Simulation summary

| crystal | space group | system | theory | theoretical Eg (direct) [eV] | measured |
|---|---|---|---|---|---|
| rock-salt KI | - | at 1 GPa | HSE06@PBE | 5.091 | KI (Fm-3m) at ambient pressure: band gap = 6.3 eV (direct) |
| α-LiIO3 | - | - | PBE+D3 | 3.506 | - |
| calcite LuBO3 | R-3c | - | r2SCAN | 6.113 | - |
| trigonal Zn2STe | No. 156 | +3% biaxial strain in (0001), no Poisson relaxation | HSE06@PBE | 1.048 | - |
| tetragonal Al4SbAs3 | No. 121 | - | HSE06@PBE | 1.744 | - |
| cubic K3AuO | No. 221 | at 1.5 GPa | GLLB-SC | 2.905 | - |
| trigonal BeZnS2 | No. 156 | - | HSE06@PBE | 4.498 | - |
| sphalerite-type CdSe | - | +1% biaxial strain in (001), no Poisson relaxation | PBE | 0.547 | unstrained CdSe (zincblende, F-43m): band gap = 1.7 eV (300 K) |
| trigonal SrGaSnH | No. 156 | +1.6% biaxial strain in (0001), no Poisson relaxation | HSE06@PBE | 0.982 | - |
| hexagonal Rb3As | No. 194 | - | r2SCAN | 0.366 | - |
| rock-salt PbSe | Fm-3m | - | GW (G0W0@PBE) | 0.361 | smallest direct gap = 0.29 eV (rocksalt, 300 K) |
| trigonal GaBPSb | No. 156 | +2% equibiaxial strain in (0001) | B3PW91 | 1.693 | - |
| cubic Rb2GeF6 | Fm-3m | on the lattice of Rb2PdF6 | PBEsol | 6.191 | - |
| tetragonal BeSO4 | No. 82 | - | HSE06@PBE | 9.405 | - |
| tetragonal PbTiO3 | P4mm | -1% biaxial strain in the (001) plane | vdW-DF2 | 2.740 | - |
| wurtzite GaN | P63mc | - | PBEsol | 1.895 | band gap = 3.51 eV (wurtzite, 2 K) |
| tetragonal In2AlPAs2 | No. 119 | - | HSE06 | 1.463 | - |
| NaN3 | R-3m | +3% uniaxial strain along [11-20], other dimensions held | PBEsol+D3(BJ) | 4.407 | - |
| trigonal GeSSe | No. 156 | uniaxial [0001] strain of -1.5%, laterally clamped | HSE06 | 1.460 | - |
| 3C-SiC | F-43m | -1% uniaxial strain along [001] | HSE06@PBE | 5.758 | unstrained SiC (3C, F-43m): smallest direct gap = 6.0 eV (298 K) |
| cubic ZnS | - | - | GW (G0W0@PBEsol) | 3.349 | band gap = 3.66 eV (zincblende, 300 K, direct) |
| rhombohedral AlBN2 | No. 160 | - | GW (G0W0@PBE) | 5.515 | - |
| zinc-blende CuBr | - | at 0.5 GPa | B3LYP | 1.892 | CuBr (F-43m) at ambient pressure: band gap = 2.94 eV (298 K) |
| hexagonal NaNbS2 | No. 194 | -0.5% uniaxial deformation along [0001] | PBE0@PBE | 2.607 | - |